DFT results

Within r2SCAN+rVV10, KAgHgSe2 (space group C2/m) is found to have a volume of 28 Å³/atom.

Within r2SCAN meta-GGA, TaRhZn (space group P63/mmc) (remark: metallic, and in good metals electrons carry most of the heat) is found to have a bulk over shear modulus of 3.28, a longitudinal sound speed of 4.79 km/s, a transverse sound speed of 2.23 km/s, a mean sound speed of 2.51 km/s, a Debye temperature of 304 K and a minimum lattice thermal conductivity of 0.85 W/(m K).

Ba2Au4Ga3Ge (space group #115) was studied in r2SCAN meta-GGA, where its computed band gap with spin-orbit coupling equals 0.00 eV.

Within HSE06 hybrid DFT, NaLi2Sc3S6 (space group C2/m) is found to have a computed least direct gap of 2.80 eV and a computed band gap with spin-orbit coupling of 2.58 eV.

CaC2-III (space group C2/m) was studied in r2SCAN shifted to the HSE06 gap, where its refractive index at long wavelengths equals 1.93, its electronic permittivity equals 3.72, its refractive index at 589 nm equals 1.98, its birefringence at long wavelengths equals 0.188, its birefringence at 589 nm equals 0.214 and its Abbe number equals 25. Experiment gives CaC2 (orthorhombic) a size of the birefringence of 0.05. Experiment gives CaC2 (tetragonal, I4/mmm) a refractive index of 1.75 (at 589 nm, 298 K).

Pr2Ni2Cd (space group #127) was studied in r2SCAN meta-GGA, where its mean Bader basin volume (Pr) equals 21.5 Å³, its mean Bader basin volume (Ni) equals 19.8 Å³ and its mean Bader basin volume (Cd) equals 26.6 Å³.

PtSnS (space group #198) was studied in r2SCAN meta-GGA, where its energy of formation equals -0.7 eV/atom.

Within HSE06 hybrid DFT, mercury(II) telluride (HgTe) (space group #62) is found to have a computed band gap of 0.8 eV. Experiment gives HgTe (F-43m) a band gap of 0.0 eV (300 K).

Within HSE06 hybrid DFT, Ga3AlN4 (space group P-43m) is found to have a computed band gap of 3.6 eV. As measured, Ga3AlN4 (alloy, P63mc) has a band gap of 3.95 eV (film, 106 nm, 300 K, spectroscopic ellipsometry).

Within r2SCAN meta-GGA, Mg4Pd3Pt2 (space group #164) is found to have a reflectance (450 nm) of 54 %, a reflectance (550 nm) of 63 %, a reflectance (633 nm) of 64 % and a reflectance (650 nm) of 65 %.

Hf2SbAs (space group R3m) was studied in r2SCAN meta-GGA, where its absorption of a small sphere in water (400 to 700 nm) equals 13 μm²/μm³ and its absorption of a small sphere in water (700 to 1350 nm) equals 4.9 μm²/μm³.

Within r2SCAN meta-GGA, CsRbPb2F6 (space group Amm2) is found to have an electrons per atom (filled shells, Pb 6p) of 0.8, a band centre from the valence band top (filled shells, Pb 6p) of -3.68 eV, an electrons per atom (filled shells, F 2p) of 5.7 and a band centre from the valence band top (filled shells, F 2p) of -3.12 eV.

Sc3Au2Ga (space group P4/mmm) was studied in r2SCAN meta-GGA, where its shear modulus equals 41.0 GPa, its Young's modulus equals 109 GPa, its Poisson ratio equals 0.33, its density equals 8.64 g/cm³, its hydrostatic bulk modulus equals 104 GPa and its universal anisotropy index equals 0.94.

C22H32Cl2Cu2N6O10 (space group #2) was studied in r2SCAN+rVV10, where its electron mass (along b) equals 41 m_e.

Within r2SCAN+rVV10, C7H6CoN4 (space group #15) is found to have an effective density of valence states at 300 K of 8.8e+20 per cm³ and a distance to the next valence band of its spin of 0.35 eV.

Within r2SCAN with spin–orbit coupling, CaPbVCl6 (space group #163) is found to have a magnetic anisotropy constant of -0.034 MJ/m³ and a magnetic anisotropy energy of -0.051 meV per magnetic atom.

MoNi2Pd6 (space group #12) was studied in r2SCAN meta-GGA, where its energy of formation equals 0.0 eV/atom.

Na3ThBr7 (space group #8) was studied in r2SCAN+rVV10, where its hole mass (at 25° from [101]) equals 1.0 m_e, its hole mass (at 2° from [10−1]) equals 5.5 m_e and its hole mass (along b) equals 5.8 m_e.

Sc2FeAl3 (space group #166) was studied in r2SCAN meta-GGA, where its log moment slope with log volume equals 0.96 and its hydrostatic bulk modulus equals 97.4 GPa.

C13H8BrI2NO (space group #2) was studied in r2SCAN+rVV10, where its energy above hull equals 302 meV/atom, its cohesive energy equals 5.02 eV/atom, its density equals 2.56 g/cm³ and its formation energy with spin-orbit coupling equals 0.013 eV/atom.

OsO2 (space group Pa-3) was studied in r2SCAN meta-GGA, where its computed band gap equals 0.0 eV.

Within r2SCAN meta-GGA, TiTaNi3 (space group #12) is found to have a states at the Fermi level per eV per atom of its element (Ti 3d) of 0.64, a states at the Fermi level per eV per atom of its element (Ta 5d) of 0.57 and a states at the Fermi level per eV per atom of its element (Ni 3d) of 0.33.

ScCd3 (space group #194) was studied in r2SCAN meta-GGA, where its nearest neighbours (Cd–Cd) equals 3.04 Å and its nearest neighbours (Sc–Cd) equals 3.04 Å.

Sc4Sb2PS (space group #10) was studied in r2SCAN meta-GGA, where its bulk modulus equals 84 GPa.

Within r2SCAN+U+rVV10, VO(H2PO2)2·H2O (space group #15) is found to have an effective density of valence states at 300 K of 8.6e+20 per cm³, a distance to the next valence band of its spin of 0.00 eV and a distance to the valence top of the other spin of 1.54 eV.

Rb2TlInO4 (space group #10) was studied in r2SCAN meta-GGA, where its energy of formation equals -1.4 eV/atom.

NiRh3Ga (space group #63) was studied in r2SCAN meta-GGA, where its mean Bader charge (Ni) equals 0.20 e, its mean Bader charge (Rh) equals -0.27 e and its mean Bader charge (Ga) equals 0.63 e.

Within r2SCAN+rVV10, Rb3AgS2 (space group Ibam) is found to have a mean Bader basin volume (Rb) of 29.8 Å³, a mean Bader basin volume (Ag) of 35.8 Å³ and a mean Bader basin volume (S) of 38.9 Å³.

Ba6PN2F3 (space group #12) was studied in r2SCAN with spin–orbit coupling, where its valence spin splitting equals 0.00 meV, its valence spin splitting coefficient α equals 0.00 eV Å, its conduction spin splitting equals 0.00 meV and its conduction spin splitting coefficient α equals 0.00 eV Å.

Within HSE06 hybrid DFT, aluminium orthovanadate (AlVO4) (space group #82) is found to have a computed band gap of 5.0 eV.

MgAg3Sn (space group Cmcm) was studied in r2SCAN meta-GGA, where its field gradient Vzz (Mg) equals 0.08 ×10²¹ V/m², its field gradient's asymmetry (Mg) equals 0.61, its quadrupole coupling size (Mg) equals 0.373 MHz, its highest NQR line (Mg) equals 0.105 MHz, its field gradient Vzz (Sn) equals 7.15 ×10²¹ V/m² and its field gradient's asymmetry (Sn) equals 0.04.

BaMnAgP (space group #129) was studied in r2SCAN meta-GGA, where its electrons per atom (filled shells, P 3p) equals 4.5 and its band centre from the Fermi level (filled shells, P 3p) equals -3.83 eV.